Calculated properties

1. MgCdF4 (Cmmm), -3% (010) biaxial strain: HSE06 computed smallest direct gap 6.820 eV
2. TiCrO4 (Pmn2_1): r2SCAN (remark: doubtful: it includes the strain energy of another functional's geometry) formation enthalpy -2.7 eV atom⁻¹
3. MgCdZn2O4 (P3m1), (0001) biaxial strain, ε_∥ = -2.25%, ε_⊥ = 0: MACE-MPA-0 (machine-learned potential) E(ε) − E(0) 10.55 meV atom⁻¹, average in-plane stress (σ_xx + σ_yy)/2 (tensile > 0) -5.934 GPa
4. Ni3Ti-type HfPd3: r2SCAN formation enthalpy -0.9 eV atom⁻¹ [measured: formation enthalpy = -354 kJ/mol, or -0.9172 eV/atom (powder, direct synthesis calorimetry)]
5. MgH2MoO5 (P-1), +2% [001] uniaxial strain: PBE computed energy gap 4.0 eV
6. rhombohedral BiAlO3 (R3c), started as R3c: PBEsol computed smallest direct gap 2.925 eV
7. In3AlP3As (Aem2): PBEsol m_e* 0.07 mₑ
8. rock-salt RbCl (Fm-3m): PBE+D3(BJ) G_H 8.22 GPa, VRH Young's modulus 21.16 GPa, C11 40.58 GPa, C12 4.59 GPa, C44 4.56 GPa [measured: shear modulus = 7.64 GPa (rock salt, 300 K, Hill average of single-crystal elastic constants, ultrasonic pulse), Young's modulus = 21 GPa (cubic, polycrystal, 293 K), C11 = 36.1 GPa (cubic, 298 K), C12 = 6.1 GPa (rock salt, single crystal), C44 = 4.7 GPa (295 K)]
9. TlSe (P6_3/mmc), -0.5% (0001) biaxial strain: PET-OMAD-S (machine-learned potential) V/N 32 Å³/atom [measured: unstrained TlSe (I4/mcm): volume = 28.02 Å³/atom (diffraction)]
10. Si2CO6 (C2), -1% (001) biaxial strain: PBE0@PBE computed energy gap 9.3 eV
11. MgScGaSnN4 (Pm), +1.2% (100) biaxial strain: r2SCAN average high-frequency dielectric constant 5.820
12. rock-salt VC: GFN1-xTB (tight binding) V/N 9 Å³/atom [measured: volume = 9.14 Å³/atom (diffraction)]